DFT results

At the EAM (force field) level, tetragonal WPt$_{3}$ [No. 139] (-2.25% biaxial strain parallel to (001)) shows a frequency of the lowest Γ-point optical mode (negative values denote imaginary frequencies) of 85.65 cm⁻¹.
According to optB88-vdW, tetragonal Pb$_{2}$CGe [No. 115] has a frequency of the lowest Γ-point optical mode (negative values denote imaginary frequencies) of 48.60 cm⁻¹.
According to r²SCAN+D3(BJ), 1T-hafnium(IV) selenide [No. 164] has a frequency of the lowest Γ-point optical mode (negative values denote imaginary frequencies) of 106.7 cm⁻¹.
At the PBE+D3(BJ) level, tetragonal BaO$_{2}$ (barium dioxide) [No. 139] (in the unit cell of SrO$_{2}$) shows a frequency of the lowest Γ-point optical mode (negative values denote imaginary frequencies) of 233.3 cm⁻¹.
At the DFT (PBE) level, SrSnTi2O6 [I-42m] shows a frequency of the lowest Γ-point optical mode (negative values denote imaginary frequencies) of -178.0 cm⁻¹.
According to PET-OMat-S (machine-learned potential), monoclinic NbZr$_{2}$Te$_{6}$ [No. 12] has a frequency of the lowest Γ-point optical mode (negative values denote imaginary frequencies) of 50.73 cm⁻¹.
At the r2SCAN meta-GGA level, trigonal NiAl$_{2}$ [No. 164] (+1.5% biaxial strain parallel to (0001)) shows a frequency of the lowest Γ-point optical mode (negative values denote imaginary frequencies) of 174.5 cm⁻¹.
According to r²SCAN+D3(BJ), wurtzite gallium mononitride [No. 186] has a frequency of the lowest Γ-point optical mode (negative values denote imaginary frequencies) of 142.2 cm⁻¹, a ⟨ε$_{∞}$⟩ of 5.386 and a directionally averaged long-wavelength refractive index of 2.321. In experiments on GaN (P63mc), the electronic permittivity is 5.35 and the refractive index is 2.33 (wurtzite, visible range).
At the PET-OMat-S (machine-learned potential) level, tetragonal LaYV$_{2}$O$_{6}$ [No. 123] shows a frequency of the lowest Γ-point optical mode (negative values denote imaginary frequencies) of -253.7 cm⁻¹.
At the DFT (PBEsol) level, trigonal Sr$_{2}$CaO$_{3}$ [No. 164] shows a frequency of the lowest Γ-point optical mode (negative values denote imaginary frequencies) of 99.45 cm⁻¹.
According to MACE-MPA-0+D3(BJ) (machine-learned potential), α-MgCl2 [R-3m] (at 2 GPa) has a frequency of the lowest Γ-point optical mode (negative values denote imaginary frequencies) of 163.3 cm⁻¹.
At the PET-OMat-S (machine-learned potential) level, Co3Pt2Mn2 [I4/mmm] shows a frequency of the lowest Γ-point optical mode (negative values denote imaginary frequencies) of 69.65 cm⁻¹.
At the r²SCAN+rVV10 level, tetragonal GeSn$_{2}$N$_{4}$ [No. 122] (pressure: 4 GPa) shows a frequency of the lowest Γ-point optical mode (negative values denote imaginary frequencies) of 93.06 cm⁻¹.
According to SCAN, trigonal BaAlSiH [No. 156] (-2.4% biaxial strain parallel to (0001)) has a frequency of the lowest Γ-point optical mode (negative values denote imaginary frequencies) of 142.3 cm⁻¹.
At the PET-OMat-S (machine-learned potential) level, CrAu7 [Fm-3m] shows a frequency of the lowest Γ-point optical mode (negative values denote imaginary frequencies) of 49.17 cm⁻¹.
According to vdW-DF-cx, 2H-copper indium oxide [No. 194] (+3.6% shear deformation between [11-20] and [0001]) has a frequency of the lowest Γ-point optical mode (negative values denote imaginary frequencies) of 36.52 cm⁻¹.
According to r2SCAN meta-GGA, trigonal Ga$_{5}$AlN$_{6}$ [No. 156] has a frequency of the lowest Γ-point optical mode (negative values denote imaginary frequencies) of 80.87 cm⁻¹, a ⟨ε$_{∞}$⟩ of 5.187 and a directionally averaged long-wavelength refractive index of 2.277.
According to rigid-ion Morse (force field), rhombohedral Mg$_{4}$Zn$_{3}$O$_{7}$ [No. 166] has a frequency of the lowest Γ-point optical mode (negative values denote imaginary frequencies) of 78.59 cm⁻¹.
At the SevenNet-l3i5 (machine-learned potential) level, rhombohedral Li$_{2}$Sn$_{2}$C$_{3}$ [No. 160] shows a frequency of the lowest Γ-point optical mode (negative values denote imaginary frequencies) of 77.63 cm⁻¹.
According to PET-MAD-S 1.6 (machine-learned potential), trigonal TaSiGe$_{2}$ [No. 156] has a frequency of the lowest Γ-point optical mode (negative values denote imaginary frequencies) of -42.98 cm⁻¹.
According to DFT (PBEsol), trigonal ordered Ga$_{0.5}$Al$_{0.5}$Sb [No. 156] has a frequency of the lowest Γ-point optical mode (negative values denote imaginary frequencies) of 37.58 cm⁻¹.
According to optB88-vdW, wurtzite CdS [P63mc] has a frequency of the lowest Γ-point optical mode (negative values denote imaginary frequencies) of 39.62 cm⁻¹.
At the PET-OMat-S (machine-learned potential) level, MnFeAl2 [P4/mmm] shows a frequency of the lowest Γ-point optical mode (negative values denote imaginary frequencies) of 210.3 cm⁻¹.
According to PET-MAD-S 1.6 (machine-learned potential), hexagonal LuZn$_{3}$PAs$_{2}$ [No. 187] has a frequency of the lowest Γ-point optical mode (negative values denote imaginary frequencies) of 26.58 cm⁻¹.
According to PET-OMat-S (machine-learned potential), cubic Au$_{3}$Sn [No. 225] (in the unit cell of Au$_{3}$Pb) has a frequency of the lowest Γ-point optical mode (negative values denote imaginary frequencies) of 54.40 cm⁻¹.
At the DFT (PBEsol) level, spinel zinc aluminum sulfide shows a frequency of the lowest Γ-point optical mode (negative values denote imaginary frequencies) of 121.5 cm⁻¹.
At the DFT (PBEsol) level, orthorhombic ordered AlAs$_{0.5}$Sb$_{0.5}$ [No. 31] (-4.5% [010] uniaxial strain) shows a frequency of the lowest Γ-point optical mode (negative values denote imaginary frequencies) of 51.82 cm⁻¹.
At the MACE-MPA-0 (machine-learned potential) level, monoclinic Fe$_{4}$Ir$_{2}$PtNi [No. 12] shows a frequency of the lowest Γ-point optical mode (negative values denote imaginary frequencies) of 73.64 cm⁻¹.
According to SevenNet-0 (machine-learned potential), a two-dimensional crystal of Mo$_{3}$S$_{4}$Se$_{2}$ (+0.5% equibiaxial in-plane strain) has a frequency of the lowest Γ-point optical mode (negative values denote imaginary frequencies) of 72.98 cm⁻¹.
According to DFT-LDA, 4H-carborundum [No. 186] (+2.25% biaxial strain in (0001), no Poisson relaxation) has a frequency of the lowest Γ-point optical mode (negative values denote imaginary frequencies) of 191.1 cm⁻¹ and a ⟨ε$_{∞}$⟩ of 7.190. Experimentally, unstrained SiC (4-layer polytype, P63mc) has an electronic permittivity of 6.56 (in the basal plane, long-wavelength limit of Cauchy fit to measured indices).
At the PET-OMat-S (machine-learned potential) level, AlB2-type zirconium boride shows a frequency of the lowest Γ-point optical mode (negative values denote imaginary frequencies) of 449.4 cm⁻¹.
At the PET-OMat-S (machine-learned potential) level, rhombohedral ordered Cd$_{0.8}$Hg$_{0.2}$S [No. 160] shows a frequency of the lowest Γ-point optical mode (negative values denote imaginary frequencies) of 24.12 cm⁻¹.